- Cl1 Cs1 F4 (space group C2/m): HSE06 hybrid DFT theoretical minimum direct band gap 5.98 eV, D_calc 3.28 g/cc, decomposition energy (negative if stable) 18 meV per atom
- Cl4 Nb1 (space group C2/m): r2SCAN meta-GGA high-frequency dielectric constant 4.30
- Ge2 Sb1 Te2 (space group I4/mmm): r2SCAN meta-GGA bandwidth of hyperbolic dispersion 0.00 eV, CIE 1976 a,b chroma 2, L* 92, colour coordinate a* 0.00, b* value -2, lowest of the three principal plasma energies 1.06 eV
- RbCdSbTe3 (space group Cmc21): r2SCAN+rVV10 mean atomic volume 35.0 Å^3/atom
- Ga2TaN2 (space group P63/mmc): r2SCAN+rVV10 (remark: the magnetic order is undecided) maximum local magnetic moment 0.19 μ_B, saturation magnetization 0.09 T, magnitude of the spin polarisation P at the Fermi energy 18 %, FM stabilisation energy against the most favourable competing order 1 meV per magnetic atom
- Ba4Sb2O (space group I4mm): r2SCAN, of the electrons alone, at long wavelengths birefringence Δn 0.077, optical index n 2.818
- Cl1 La1 Te1 (space group P4/nmm): r2SCAN+D4 low-frequency dielectric constant 16.9
- B2 AuZn: PBEsol, at 300 K with vibrations PBEsol volume at 300 K including vibrational effects 15.64 Å^3/atom; vs measured: volume = 16.23 Å³/atom (diffraction)
- Au2 Ba1 Sn2 (space group P4/nmm): r2SCAN, for the best-conducting or the mean polarisation ħω_p of the lowest plasmon (most conductive polarisation or polarisation average) 11.09 eV
- Sr2HfZrO6 (space group I4/m): r2SCAN meta-GGA total magnetic moment per atom 0.00 Bohr magnetons per atom
- Cl1 Ni1 Po2 (space group R-3m): r2SCAN meta-GGA minimum directional plasma frequency 2.12 eV, largest principal plasma frequency 4.21 eV, vF (rms) 6.04 10⁵ m/s, bulk resistivity times mean free path, ρ0λ 22.7 10⁻¹⁶ Ω m², best-axis resistivity scaling figure of merit ρ0 × λ 17.2 10⁻¹⁶ Ω m², resistivity–mean free path product along the least favorable axis 64.0 10⁻¹⁶ Ω m²
- Ca2 Ge1 H2 (space group I4/mmm): r2SCAN+rVV10 total magnetic moment per atom 0.00 Bohr magnetons per atom
- Ge3 Pt2 Zn1 (space group Pn-3m): DFT (PBEsol) mean atomic volume 17.5 Å^3/atom
- ilmenite-type ZnSiO3 (space group R-3): HSE06 hybrid DFT mean atomic volume 9.0 Å^3/atom; vs measured: ZnSiO3 (C2/c): volume = 11.05 Å³/atom (diffraction)
- I2 Pt1 Rh1 Se2 (space group P2/m): r2SCAN+rVV10 ΔHf -0.31 eV atom⁻¹
- NaF (space group P42/mcm): r2SCAN+rVV10 mean atomic volume 13.4 Å^3/atom; vs measured: NaF (Fm-3m): volume = 12.44 Å³/atom (303 K, diffraction)
- β-TeO2 (space group Pbca): r2SCAN+D4 mean atomic volume 15.4 Å^3/atom; vs measured: volume = 15.36 Å³/atom (diffraction)
- Al1 Hg1 In1 Te4 (space group I-4): r2SCAN meta-GGA clamped-ion permittivity ε∞ computed with the r2SCAN functional 8.83
- BaPt2P2 (space group I4/mmm): DFT (PBEsol) ΔHf -0.78 eV atom⁻¹
- Hf2 S4 Sc1 (space group Amm2): r2SCAN meta-GGA D_calc 6.58 g/cc, decomposition energy (negative if stable) 88 meV per atom, E_coh 5.90 eV atom⁻¹, density of states at the Fermi level 0.38 per eV per atom
- Nb2 O5 (space group C2): HSE06 hybrid DFT total magnetic moment per atom 0.00 Bohr magnetons per atom
- Nb3Co2B6 (space group C2/m): r2SCAN meta-GGA mean atomic volume 9.5 Å^3/atom
- PbSnF6 (space group R-3): DD-r2SCANH with spin-orbit coupling energy by which the lowest direct gap exceeds the band gap with the DD-r2SCANH functional 0.41 eV
- Hg1 Li2 O2 (space group I4/mmm): r2SCAN+D4 theoretical bandgap 1.34 eV
- LiSnSb (space group F-43m), wavelength: 250, thickness: 10: DFT (PBEsol) lowest of the three principal plasma energies 2.11 eV, middle principal plasma frequency normalised by the highest 1, width of the transparency window above the lowest plasmon 0.00 eV, reflectance (250 nm) 39 %, localized surface plasmon resonance quality factor −ε1/ε2 at 250 nm 0.00, L* 96
- Cd1 O6 Ta1 V1 (space group Cm): r2SCAN meta-GGA high-frequency dielectric constant 4.88
- B12 Th1 (space group Fm-3m): r2SCAN meta-GGA mean atomic volume 8.4 Å^3/atom
- mackinawite (FeS) (space group P4/nmm), no spin: r2SCAN meta-GGA D_calc 4.39 g/cc, E_coh 4.12 eV atom⁻¹, density of states at the Fermi level 0.405 per eV per atom; vs measured: FeS (mackinawite, P4/nmm): density = 4.3 g/cm³ (natural mineral, minor Ni, calculated from X-ray cell); FeS (phase not stated): cohesive energy = 792 kJ/mol (heats of formation)
- Ac4 In3 (space group I-43d): DFT (PBE) D_calc 7.82 g/cc, decomposition energy (negative if stable) 61 meV per atom, E_coh 3.42 eV atom⁻¹, density of states at the Fermi level 1.11 per eV per atom
- Al2 Bi1 S4 (space group P4/nnc): HSE06 hybrid DFT theoretical bandgap 3.36 eV
- Ba1 P3 (space group C2/m): r2SCAN+rVV10 mean atomic volume 24.2 Å^3/atom
- AcAl2Si2 (space group I4/mmm), wavelength: 555, thickness: 10: DFT (PBEsol) lowest of the three principal plasma energies 5.15 eV, middle principal plasma frequency normalised by the highest 0.74, reflectance (555 nm) 68 %, localized surface plasmon resonance quality factor −ε1/ε2 at 555 nm 0.41, L* 86, colour coordinate a* -1